First-principles data

- Ge5Si3 (space group Pm), neutral Si-on-Ge antisite (site 5 of 5), 32-atom cell, Ge-rich: DFT-LDA formation energy -0.12 eV
- trigonal Al₄CuAg₂Ir (space group P3m1): HSE density of states within about 0.4 eV of the Fermi level 0.209 states/eV per atom
- orthorhombic InAgS₂: GGA-PBEsol formation energy -0.43 eV/atom
- orthorhombic AuAg₂Ca₃PSb₂ (space group Amm2): BEEF-vdW (remark: doubtful: the cell and its end members may not have kept one structure) energy of mixing from Ca3Ag3PSb2 and Ca3Au3PSb2 in the P-62m structure -1.267 meV/atom
- monoclinic Ag₃SbS₂Se₂ (space group C2), O at the S position, 1/8 substitution: HSE calculated gap between filled and empty levels 1.008 eV
- orthorhombic SnAg₂SSe₂(010) slab (space group Cmc2₁), 7.2 Å thick film: HSE electron affinity 4.36 eV
- Pb2Sb2O4ICl (space group Amm2): GGA-PBEsol volume 20.1 Å³/atom
- Cd5Se3Te2 (space group I-4m2), (100) surface, 8.8 Å film: HISS calculated smallest direct gap 2.318 eV [experiment: CdSe0.6Te0.4 (hexagonal, P63mc): band gap = 1.55 eV (film, optical absorption)]
- monoclinic Sn₃GeSi₂ (space group Cm), neutral Sn-on-Ge antisite (next to 1 Si and 3 Sn), 36-atom supercell: r²SCAN mean outward shift of the defect site's first shell of neighbours 0.132 Å, largest shift of a host atom 0.135 Å
- rhombohedral Al₆Ge₅ (space group R-3c), Au at the Ge position (6-fold site), 1/20 substitution: HSE calculated gap between filled and empty levels 0.000 eV
- cubic SnRuMnTi(110) slab (space group F-43m), 4.3 Å thick film: PBEsol+DMFT largest lasting moment of a d shell in the paramagnet 2.946 μB, largest instantaneous moment of a d shell 3.237 μB
- orthorhombic PbTaSe₂ (space group Cmcm): r²SCAN lattice constant a 3.470 Å, lattice constant b 6.004 Å, lattice constant c 18.81 Å, density 9.256 g/cm³, mean distance to the nearest neighbour 2.708 Å, mean distance from Se to its 3 nearest neighbours 2.592 Å
- SiBiTe3 (space group R-3): PET-OMAD-S+D3(BJ) (machine-learned potential) volume 29.5 Å³/atom
- AlB2-type ZrB2 (space group P6/mmm), W substituting for Zr, 1 in 8: rev-vdW-DF2 (remark: doubtful: it includes the strain energy of another functional's geometry) substitution energy 2.72 eV
- orthorhombic CuNiLaCa(110) slab (space group Amm2), 4.3 Å thick film: optPBE-vdW work function 2.86 eV
- Sc6GaN7 (space group I4/mmm): GAM calculated gap between filled and empty levels 0.075 eV
- rhombohedral CuAg₆(11-20) slab (space group R-3), 11.2 Å thick film: DFT-LDA calculated band gap 0.00 eV
- Fr2PtTe2 (space group Immm), neutral Fr vacancy, 35-atom cell: DFT-LDA calculated widest gap near the Fermi level 0.744 eV, calculated gap between filled and empty levels 0.000 eV
- Sc6TeO12 (space group R-3), (11-20) surface, 9.2 Å film: r²SCAN ionization potential 5.46 eV
- triclinic Ga₇N₂P₃As₂ (space group P1): HSE calculated widest gap near the Fermi level 0.732 eV, calculated gap between filled and empty levels 0.732 eV
- Sc3TlB (space group Pm-3m), neutral Tl-on-Sc antisite, 35-atom cell: GGA-PBEsol density of states within about 0.4 eV of the Fermi level 0.773 states/eV per atom
- Ti2W (space group P-3m1), Nb substituting for Ti, 1 in 36: GGA-PBEsol density of states within about 0.4 eV of the Fermi level 1.355 states/eV per atom
- rhombohedral Al₄ZnAs₄Se(11-20) slab (space group R3m), 6.0 Å thick film: GGA-PBEsol ionization potential 5.35 eV
- tetragonal AlPd₃ (space group P4/mbm), neutral Pd vacancy defect (site 2 of 3), supercell of 32 atoms, under aluminum-rich conditions: PET-OMat-S (machine-learned potential) (remark: doubtful: a label or description may not fit the structure that was computed) formation energy 0.53 eV